First-principles data

A sheet of HfSe2 (+2% biaxial strain in its plane) was studied in PBEsol, where its VBM depth below vacuum equals 5.66 eV. Within r²SCAN, Sr2ZrSnO6 (Fm-3m) is found to have a formation energy from the elements of -3.06 eV per atom. Within PBE, B2 MgAg (Pm-3m) (+3% uniaxial strain along [110]) is found to have a density of states N(E) averaged over approximately EF ± 0.2 eV of 0.283 states/eV per atom, an avg. Fermi velocity vF of 12.54 10⁵ m/s, a strain energy of 3.956 meV/atom and an applied uniaxial stress (σ > 0 for tension) of 2.462 GPa. Within r²SCAN, Mn3Pt (P-4m2) ((001)-plane biaxial strain: -1.5%) is found to have a total magnetic moment per atom of 0.00 μ_B/atom. Within Tersoff (force field), SiGe9 (Imm2) (-1% biaxial strain in the (100) plane) is found to have a mean atomic volume of 22.0 Å³ per atom. Within EAM (force field), MoSi2-type Au2Al (I4/mmm) (under 8 GPa) is found to have a lowest Γ-point phonon frequency excluding acoustic modes (imaginary reported as negative) of 105.9 cm⁻¹. Within PBE, InGaAl2O6 (R32) (0% unlike-species pairs, R32 ordering) is found to have a theoretical band gap of 3.19 eV. Within LDA, Hg2SeTe (P3m1) (uniaxially strained by +1.2% along [11-20]) is found to have a strain energy of 0.487 meV/atom and an applied uniaxial stress (σ > 0 for tension) of 0.441 GPa. FeCoPdNi (Pmmm) was studied in r²SCAN, where its density of states N(E) averaged over approximately EF ± 0.2 eV equals 0.586 states/eV per atom, its avg. Fermi velocity vF equals 3.936 10⁵ m/s, its spin polarization ratio near the Fermi energy equals -49.03 % and its largest single-site spin moment (m_max) equals 3.354 Bohr magnetons. Within PBE, Mg3Zn2O5 (C2/m) ((001)-plane biaxial strain: -1.6%) (remark: doubtful) is found to have a mh* (harmonic average over directions) of 0.999 m_0. Within PBE+D3(BJ), α-SnO (P4/nmm) (+0.8% biaxial strain in the (001) plane) is found to have a lowest Γ-point phonon frequency excluding acoustic modes (imaginary reported as negative) of 109.6 cm⁻¹. Within r²SCAN, Ag3Sn (Pm-3m) (on the lattice of Pt3Sn) is found to have a density of states N(E) averaged over approximately EF ± 0.2 eV of 0.255 states/eV per atom and an avg. Fermi velocity vF of 12.84 10⁵ m/s. wurtzite aluminum antimonide (P63mc) ((0001)-plane biaxial strain: -1.2%) was studied in PBE, where its cell length a equals 4.342 Å, its length of lattice vector c equals 7.271 Å, its crystal density equals 4.161 g/cc, its average distance from each atom to its closest neighbor equals 2.675 Å, its minimum first-shell coordination distance d_min of Sb equals 2.675 Å and its maximum first-shell bond length around antimony equals 2.702 Å. Experiment gives unstrained AlSb (F-43m) a density of 4.26 g/cm³ (300 K). TaVN2 (P-6) (under 6 GPa) was studied in PET-OMAD-S (machine-learned potential), where its mean atomic volume equals 10.0 Å³ per atom. Within r²SCAN, PbHf2SiO8 (Pm) is found to have a mean atomic volume of 11.6 Å³ per atom. NbAs (niobium arsenide) (P63/mmc) was studied in PBEsol, where its density of states N(E) averaged over approximately EF ± 0.2 eV equals 0.477 states/eV per atom and its avg. Fermi velocity vF equals 2.596 10⁵ m/s. Within PBE, SnTiO2Se (Pmm2) is found to have a theoretical band gap of 0.00 eV. Bi4O4Cl3Br (Amm2) was studied in SevenNet-0+D3(BJ) (machine-learned potential) (remark: without LO-TO splitting), where its highest optical phonon frequency at Γ equals 477 cm⁻¹. Within PET-OMat-S (machine-learned potential), fcc cadmium is found to have a mean atomic volume of 22.7 Å³ per atom. In experiments on Cd (P63/mmc), the volume is 21.59 Å³/atom (diffraction). VMnZn6 (P4/mmm) (-2.4% biaxial strain in the (001) plane, other dimensions held) was studied in PBEsol, where its total magnetic moment per atom equals 0.18 μ_B/atom. Within LDA, rock-salt gallium nitride is found to have a mean atomic volume of 9.2 Å³ per atom. In the lab, GaN (P63mc) shows a volume of 11.52 Å³/atom (diffraction). Within r²SCAN, TiMn5O8 (C2/m) is found to have a total magnetic moment per atom of 0.41 μ_B/atom. Within PBE0@PBE, Si3GeO8 (Pmmm) (uniaxial [100] strain of +1.5%, laterally clamped) is found to have a theoretical band gap of 6.58 eV. Sc3In2Al3N8 (Cm) (67% unlike-species pairs, Cm ordering) was studied in PET-OMAD-S+D3(BJ) (machine-learned potential), where its bulk modulus equals 180 GPa.